Computed values

Compound; Symmetry; System; Functional; Remark; Result; experiment
ZnCrAlS4; Imma; Ga substituting for Al, 1 in 4; LDA; -; "calculated maximum gap around the Fermi energy 0.481 eV; calculated energy gap between occupied and unoccupied states 0.481 eV"; -
Hg₂Te₇Zn₅; R3m; -; r2SCAN; -; "calculated maximum gap around the Fermi energy 0.676 eV; calculated energy gap between occupied and unoccupied states 0.676 eV"; -
CdGe₂MgP₄; I4̄; Ag substituting for Cd, on 1 of 5 sublattice sites; r2SCAN; doubtful: the moment doesn't fit the electron count, so bands are partly filled on this k-mesh; "calculated maximum gap around the Fermi energy 1.333 eV; calculated energy gap between occupied and unoccupied states 0.000 eV"; -
Cd₄S₅SeZn₂; P3m1; neutral Cd vacancy (site 4 of 4), cell size N_atoms = 36; BEEF-vdW; doubtful: the moment doesn't fit the electron count, so bands are partly filled on this k-mesh; "calculated maximum gap around the Fermi energy 0.838 eV; calculated energy gap between occupied and unoccupied states 0.000 eV"; -
B6P5As; Cm; neutral P vacancy (site 1 of 5), 24-atom cell; DSH; doubtful: the cell, or its vacuum, may be too small for this result; "calculated maximum gap around the Fermi energy 1.556 eV; calculated energy gap between occupied and unoccupied states 1.556 eV"; -
CdCl₃Fr; P6₃/mmc; -; HSE06; -; "calculated maximum gap around the Fermi energy 5.031 eV; calculated energy gap between occupied and unoccupied states 5.031 eV"; -
Al₂CaSe₄; Cccm; In substituting for Al, on 1 of 12 sublattice sites; HSE06; -; "calculated maximum gap around the Fermi energy 3.573 eV; calculated energy gap between occupied and unoccupied states 3.573 eV"; -
In7P6As; P1; neutral P-on-In antisite (site 1 of 7), 28-atom cell; HISS; -; "calculated maximum gap around the Fermi energy 0.585 eV; calculated energy gap between occupied and unoccupied states 0.313 eV"; -
Na₂O₁₃Ti₆; P1̄; Ta substituting for Ti (site 2 of 3), on 1 of 12 sublattice sites; PBE0; -; "calculated maximum gap around the Fermi energy 3.975 eV; calculated energy gap between occupied and unoccupied states 1.106 eV; net spin magnetization integrated over the cell 1 μB; maximum atom-resolved spin moment 0.333 μB"; undoped Na2O13Ti6 (C2/m): band gap = 3.5 eV (powder)
HgMgSe₄Zn₂; I4̄2m; Cu substituting for Zn, on 1 of 8 sublattice sites; HSE06; -; "calculated maximum gap around the Fermi energy 1.473 eV; calculated energy gap between occupied and unoccupied states 0.000 eV"; -
La₂NbO₅; I4/m; -; HSE06; -; "calculated maximum gap around the Fermi energy 2.546 eV; calculated energy gap between occupied and unoccupied states 2.546 eV"; -
Ba₃CaFe₂O₉; P3̄m1; Al substituting for Fe, on 1 of 4 sublattice sites; r2SCAN; doubtful: the moment doesn't fit the electron count, so bands are partly filled on this k-mesh; "calculated maximum gap around the Fermi energy 0.692 eV; calculated energy gap between occupied and unoccupied states 0.000 eV"; -
C₂LiLuO₆; R3̄; Zn substituting for Li, on 1 of 4 sublattice sites; HSE06; doubtful: the moment doesn't fit the electron count, so bands are partly filled on this k-mesh; "calculated maximum gap around the Fermi energy 6.073 eV; calculated energy gap between occupied and unoccupied states 0.000 eV; net spin magnetization integrated over the cell 0.750 μB; maximum atom-resolved spin moment 0.035 μB"; -
Pb₃S₂Se; Cm; neutral Se vacancy (site 2 of 2), cell size N_atoms = 36; DD-r²SCANH; -; "calculated maximum gap around the Fermi energy 0.661 eV; calculated energy gap between occupied and unoccupied states 0.441 eV"; -
Ba₄LiO₁₂Ta₃; Im3̄m; neutral H interstitial, cell size N_atoms = 40; HSE06; -; "calculated maximum gap around the Fermi energy 4.330 eV; calculated energy gap between occupied and unoccupied states 0.000 eV"; -
S₂Si; P2₁/c; -; HISS; -; "calculated maximum gap around the Fermi energy 4.564 eV; calculated energy gap between occupied and unoccupied states 4.564 eV"; -
O₄SnSr₂; P4₂/ncm; Ga substituting for Sn, on 1 of 4 sublattice sites; HSE06; doubtful: the cell isn't fully relaxed; "calculated maximum gap around the Fermi energy 3.765 eV; calculated energy gap between occupied and unoccupied states 0.472 eV; net spin magnetization integrated over the cell 1 μB; maximum atom-resolved spin moment 0.330 μB"; undoped O4SnSr2 (Cmce): optical gap = 4.6 eV (roughly, at an unstated temperature, by optical absorption)
O₈SiSn₆; I4̄m2; -; optB88-vdW; -; "calculated maximum gap around the Fermi energy 1.571 eV; calculated energy gap between occupied and unoccupied states 1.571 eV"; -
GdO₄V; I4₁/amd; Si substituting for O, 4.17% Si doping; HSE06; doubtful; calculated maximum gap around the Fermi energy 1.401 eV; -
Sr2PbO4-type Cd₂O₄Sn; -; neutral Sn vacancy, cell size N_atoms = 28; SCAN; -; "calculated maximum gap around the Fermi energy 0.228 eV; calculated energy gap between occupied and unoccupied states 0.000 eV"; -
AgInSe₂; R3̄m; -; HISS+SOC; -; "calculated maximum gap around the Fermi energy 0.656 eV; calculated energy gap between occupied and unoccupied states 0.656 eV"; AgInSe2 (chalcopyrite, I-42d): band gap = 1.24 eV (300 K)
PdPt₃S₄; P4₂/m; Cl substituting for S, on 1 of 16 sublattice sites; HSE06; -; "calculated maximum gap around the Fermi energy 0.978 eV; calculated energy gap between occupied and unoccupied states 0.000 eV"; -
Br₃CsLi₂; P4̄m2; Te substituting for Br (4-fold site), on 1 of 24 sublattice sites; HSE06; -; "calculated maximum gap around the Fermi energy 2.927 eV; calculated energy gap between occupied and unoccupied states 1.485 eV; net spin magnetization integrated over the cell 1 μB; maximum atom-resolved spin moment 0.513 μB"; -
Ag₂CuTaTe₄; P4̄2m; -; r2SCAN; -; "calculated maximum gap around the Fermi energy 1.349 eV; calculated energy gap between occupied and unoccupied states 1.349 eV"; -
Cd₂HgMgS₄; I4̄2m; Be substituting for Mg, on 1 of 4 sublattice sites; r²SCAN+D3(BJ)-ATM; -; "calculated maximum gap around the Fermi energy 1.632 eV; calculated energy gap between occupied and unoccupied states 1.632 eV"; -
I₄K₂Te; I4/mmm; -; sX-LDA; -; "calculated maximum gap around the Fermi energy 1.837 eV; calculated energy gap between occupied and unoccupied states 1.837 eV"; -
FMoO₄Sc; C2/m; -; PBEsol; -; "calculated maximum gap around the Fermi energy 3.688 eV; calculated energy gap between occupied and unoccupied states 3.688 eV"; -
M-type LuO₄Ta; C2/c; As substituting for Ta, on 1 of 4 sublattice sites; HSE12s; -; "calculated maximum gap around the Fermi energy 6.414 eV; calculated energy gap between occupied and unoccupied states 6.414 eV"; -
ordered Cd₀.₅Zn₀.₅O; Cmmm; neutral F interstitial, cell size N_atoms = 32; SCAN; -; "calculated maximum gap around the Fermi energy 0.647 eV; calculated energy gap between occupied and unoccupied states 0.000 eV"; -
Al2B2P3Sb; R3m; neutral Sb-on-P antisite (site 3 of 3), 32-atom cell; SCAN; -; "calculated maximum gap around the Fermi energy 0.733 eV; calculated energy gap between occupied and unoccupied states 0.733 eV"; -
Br₂ClCs₄H; P2/m; Te substituting for Br (site 2 of 2), on 1 of 8 sublattice sites; HSE06; -; "calculated maximum gap around the Fermi energy 3.038 eV; calculated energy gap between occupied and unoccupied states 1.001 eV; net spin magnetization integrated over the cell 1 μB"; -
Al₂GaIn₃P₆; Pm; neutral Ga-on-In antisite defect (site 2 of 3), cell size N_atoms = 24; r2SCAN; -; "calculated maximum gap around the Fermi energy 1.871 eV; calculated energy gap between occupied and unoccupied states 1.871 eV"; -